DFT results

Within AM05, B2 PdAl (space group Pm-3m) (under +2.25% shear between [110] and [001]) is found to have a calculated band gap of 0.0 eV.
Ag2GeSiS4 (space group Fmm2) was studied in HSE06, where its calculated band gap equals 2.1 eV.
SnSiGe2 (space group Pmm2) was studied in HISS, where its calculated band gap equals 0.4 eV.
Within HISS, NiAs-type TiSe (+2% biaxial strain parallel to (11-20), zero out-of-plane strain) is found to have a calculated band gap of 0.0 eV.
Within PBEsol, Ru3CuAl4 (space group P4/mmm) is found to have a calculated band gap of 0.0 eV.
Hf2N2S (space group P63/mmc) was studied in mTASK, where its calculated band gap equals 1.7 eV.
AlIn2B2As5 (space group Cm) was studied in GW (G₀W₀@HSE06), where its calculated band gap equals 1.1 eV.
SrMgO2 (space group P4/nmm) was studied in B3PW91, where its calculated band gap equals 5.1 eV.
Within sX-LDA, InAu2AsTe4 (space group P1) is found to have a calculated band gap of 0.6 eV.
Within TPSS, alpha-B (space group R-3m) (+0.75% uniaxial strain parallel to [11-20]) is found to have a calculated band gap of 1.6 eV. As measured, unstrained B (β, R-3m) has a band gap of 1.53 eV (direct).
Ga4PAs3 (space group Pmm2) was studied in PBEsol, where its calculated band gap equals 0.7 eV. Experimentally, Ga4PAs3 (alloy, F-43m) has a band gap of 1.72 eV (film, photoluminescence).
Within OFR2, TiTe (space group Pnma) is found to have a calculated band gap of 0.0 eV.
Within r2SCAN+D3(BJ), Al4N3P (space group Cm) is found to have a calculated band gap of 0.8 eV.
Within DSH, Sr2Ta2O7 (space group C2/m) is found to have a calculated band gap of 8.0 eV. Experiment gives Sr2Ta2O7 (Cmcm) a band gap of 4.6 eV.
SrCaO2 (space group P4/mmm) was studied in WC, where its calculated band gap equals 3.3 eV.
Within HSE06, ScRhAgAu (space group Pmmm) is found to have a calculated band gap of 0.0 eV.
2H-ScCuO2 (-2% uniaxial strain parallel to [1-100]) was studied in HSE12, where its calculated band gap equals 4.1 eV. In the lab, unstrained ScCuO2 (phase not stated) shows an optical gap of 3.3 eV.
Within HSE06, InScB2N4 (space group I-42m) (fixed InGaB2N4 cell) is found to have a calculated band gap of 3.3 eV.
Cd7S5SeTe (space group R3m) was studied in HSE06, where its calculated band gap equals 0.0 eV.
AgYSSe (space group R3m) (fixed NaYSSe cell) was studied in HISS, where its calculated band gap equals 3.1 eV.
Within DD-r2SCANH, BaMoO4 (space group I41/amd) is found to have a calculated band gap of 7.0 eV. In the lab, BaMoO4 (scheelite, I41/a) shows an optical gap of 4.3 eV (powder, solid-state synthesis at 900 C, crystallite size 154 nm, UV-Vis absorption).
Within OFR2, Ru2Ge (space group Immm) is found to have a calculated band gap of 0.0 eV.
Within HSE06, NiZrF6 (space group R-3) is found to have a calculated band gap of 6.3 eV.
CuBiO4 (space group I-4) was studied in r2SCAN (remark: doubtful: two programs disagree under PBEsol), where its calculated band gap equals 0.5 eV.
Within HSE06, Sr2CaAl3 (space group P4/mmm) is found to have a calculated band gap of 0.0 eV.
Within HSE06, Rb2LuGaCl6 (space group R-3) is found to have a calculated band gap of 4.9 eV.
Ag3SO4F (space group P-43m) (at 4 GPa) was studied in mBJ, where its calculated band gap equals 3.1 eV.
Within HSE06, TiNi4Cu (space group F-43m) (on the lattice of ScNi4Cu) is found to have a calculated band gap of 0.0 eV.
Within RS-DDH, Na3Sr3AsSb2 (space group P-62m) is found to have a calculated band gap of 1.7 eV.
Within r2SCAN+SOC, W6AlSi (space group Pm-3) is found to have a calculated band gap of 0.0 eV.
Within HSE06, Hf2WPd (space group P4/mmm) (+4.5% uniaxial strain along [110], other dimensions held) is found to have a calculated band gap of 0.0 eV.
Within HSE06+D3(BJ), MgTe (space group R-3m) (biaxially strained by -0.5% in the (0001) plane) is found to have a calculated band gap of 2.5 eV. Experiment gives unstrained MgTe (phase not stated) a band gap of 3.49 eV.